Computed values

Calculations on tetragonal ordered Ga0.4Al0.6As(100) surface (I-4m2) (6.1 Å thick film) with rSCAN yield an electron affinity χ of 4.97 eV.

Calculations on the (10-10) surface of wurtzite InN (P63mc) (6.2 Å film) with PBE yield an electron affinity χ of 4.56 eV. In experiments on InN (P63mc), the electron affinity is 5.8 eV (approximate value).

With PBE+D3(BJ), we obtain for a sheet of InGa3Se4 (Cm) (1 layer) (remark: doubtful) an electron affinity χ of 4.11 eV.

With LDA, we obtain for a sheet of ordered Ge0.5Si0.5CrSe3 (remark: doubtful) an electron affinity χ of 4.93 eV.

Calculations on the (010) surface of YScInN3 (Imm2) (7.1 Å film) with PBEsol yield an electron affinity χ of 2.66 eV.

Calculations on rhombohedral ordered Mg0.2Zn0.8S0.2Se0.8(11-20) surface (R3m) (8.0 Å thick film) with HSE06 yield an electron affinity χ of 3.27 eV.

Calculations on monoclinic SnBaO2(010) surface (P21/c) (16.4 Å thick film) with PBEsol yield an electron affinity χ of 1.73 eV.

With HSE06@PBE, we obtain for a (110) film of InSb (about 12 Å thick, with Bi for the outermost Sb) an electron affinity χ of 3.44 eV.

With PBE, we obtain for the (100) surface of KLaTi2O6 (I-42m) (11.1 Å film) an electron affinity χ of 3.57 eV.

With LDA, we obtain for a sheet of monoclinic ordered Sb2S1.5Te1.5 (Cm) (1 ML) an electron affinity χ of 4.74 eV.

With PBE, we obtain for a sheet of gallium telluride (GaTe) an electron affinity χ of 3.62 eV.

Calculations on a sheet of Sn2GeSe6 (P-31m) (1 layer) with PBEsol+D3 yield an electron affinity χ of 5.23 eV.

With PBEsol+D3(BJ)+SOC, we obtain for a sheet of beta-gallium selenide (P63/mmc) (1 ML) an electron affinity χ of 3.86 eV. In the lab, GaSe (phase not stated) shows an electron affinity of 3.35 eV.

Calculations on a sheet of 3R-MoSe2 (R3m) (2 layers) with LDA (remark: doubtful) yield an electron affinity χ of 4.05 eV.

Calculations on a sheet of tetragonal CuLiBr2 (P-4m2) (number of layers: 4) with PBE+D3(BJ) yield an electron affinity χ of 3.47 eV.

With LDA, we obtain for a sheet of monoclinic BiSb3Te6 (Pm) (1 ML) an electron affinity χ of 4.48 eV.

With PBEsol, we obtain for rhombohedral ordered InP0.4As0.2Sb0.4(11-20) surface (R3m) (8.7 Å thick film) an electron affinity χ of 3.98 eV.

With LDA, we obtain for monoclinic ordered Ga0.8Al0.2P0.2As0.8(010) surface (Cm) (7.9 Å thick film) an electron affinity χ of 4.23 eV.

With RPBE+D3, we obtain for a sheet of tetragonal silicon disulfide (SiS2) (P42/nmc) (number of layers: 3) an electron affinity χ of 3.96 eV.

Calculations on a sheet of rhombohedral GST124 (GeSb2Te4) (R3m) (1 ML) with rev-vdW-DF2 (remark: doubtful) yield an electron affinity χ of 4.37 eV.

With SCAN, we obtain for the (001) facet of periclase (magnesium oxide) (4.3 Å thick film) an electron affinity χ of 1.53 eV. In experiments on MgO (Fm-3m), the electron affinity is 1.2 eV.

Calculations on a sheet of AlBN2 with PBEsol yield an electron affinity χ of 1.50 eV.

With r²SCAN+D3(BJ), we obtain for B1 rubidium chloride(001) surface (16.3 Å thick film) an electron affinity χ of 0.79 eV. As measured, RbCl (Fm-3m) has an electron affinity of 0.5 eV (film, photoelectric yield with synchrotron radiation).

Calculations on the (010) surface of SnGeSb2Se2Te3 (Cm) (11.8 Å film) with PBEsol yield an electron affinity χ of 3.99 eV.

With PBE, we obtain for trigonal GaInNAs(11-20) surface (P3m1) (7.4 Å thick film) an electron affinity χ of 4.39 eV.

Calculations on orthorhombic ordered Ge0.5Si0.5O2(110) surface (C2221) (5.1 Å thick film) with PBE+D3 yield an electron affinity χ of 4.25 eV.

With PBEsol, we obtain for rhombohedral Al2CTe(11-20) surface (R3m) (10.8 Å thick film) an electron affinity χ of 4.06 eV.

Calculations on a sheet of monoclinic Mo2WS6 (Cm) (number of layers: 2) with PBE+D3(BJ) (remark: doubtful) yield an electron affinity χ of 4.08 eV.

With HSE06, we obtain for a sheet of hexagonal boron nitride (BN) (P-6m2) (number of layers: 2) (remark: doubtful) an electron affinity χ of 0.91 eV. In the lab, BN (cubic, F-43m) shows an electron affinity of -0.3 eV.

With r2SCAN, we obtain for a sheet of ordered Sn0.5Ge0.5Se2 an electron affinity χ of 5.60 eV.

With PBE, we obtain for trigonal ordered Al0.5In0.5CuO2(11-20) surface (P-3m1) (4.7 Å thick film) an electron affinity χ of 4.21 eV.

Calculations on the (100) surface of SnSiO4 (Pmn21) (5.9 Å film) with PBEsol yield an electron affinity χ of 6.15 eV.